Calculated properties

Q: What does GGA-PBE give for ordered Ta0.5Nb0.5N (P3m1)?
A: The V/N is 13.2 Å³/atom.

Q: What does rev-vdW-DF2 give for Sn6S (P-31c) (+0.5% biaxial strain in the (0001) plane)?
A: The V/N is 26.5 Å³/atom.

Task: estimate the PET-OMAD-S (machine-learned potential) result for SnPb7Pt2 (Cm) (+1% (001) biaxial strain).
Answer: V/N 26.7 Å³/atom

Q: What does PBE+D3 give for rhombohedral antimony triiodide (+3% (0001) biaxial strain)?
A: The V/N is 41.5 Å³/atom.
In the lab, unstrained SbI3 (R-3) shows a volume of 42.20 Å³/atom (diffraction).

Task: estimate the SevenNet-l3i5 (machine-learned potential) result for BaSrHfSnO6 (F-43m).
Answer: V/N 14.4 Å³/atom

Task: estimate the MACE-MPA-0 (machine-learned potential) result for NiPt3Si4 (Pm) (-1.5% (001) biaxial strain).
Answer: V/N 14.3 Å³/atom

Task: estimate the SevenNet-0 (machine-learned potential) result for GaIn2Li4As (R-3m).
Answer: V/N 18.0 Å³/atom

Q: What does SCAN give for WVN2 (P-3m1)?
A: The V/N is 9.3 Å³/atom.

Q: What does LDA give for AsGa2AlN4 (P-4m2) (at 6 GPa)?
A: The V/N is 11.4 Å³/atom.

Q: What does LDA give for ordered Si0.75Sn0.25 (P-4m2) (+0.8% (001) biaxial strain)?
A: The V/N is 23.0 Å³/atom.

Q: What does PBE+U give for PtMnF4 (I4/mcm)?
A: The V/N is 13.0 Å³/atom.

Task: estimate the SevenNet-l3i5 (machine-learned potential) result for TiHf2SiO8 (I-4m2).
Answer: V/N 11.6 Å³/atom

Task: estimate the r²SCAN result for B2 RhY (Pm-3m).
Answer: V/N 19.9 Å³/atom
In the lab, it shows a volume of 19.77 Å³/atom (diffraction).

Q: What does GGA-PBE give for SnSi2O6 (C2)?
A: The V/N is 14.9 Å³/atom.

Q: What does PET-OMat-S (machine-learned potential) give for PbPtAs2 (R3m) (at 4 GPa)?
A: The V/N is 25.7 Å³/atom.

Task: estimate the PBEsol+U result for CaSb2TiS6 (R3).
Answer: V/N 22.9 Å³/atom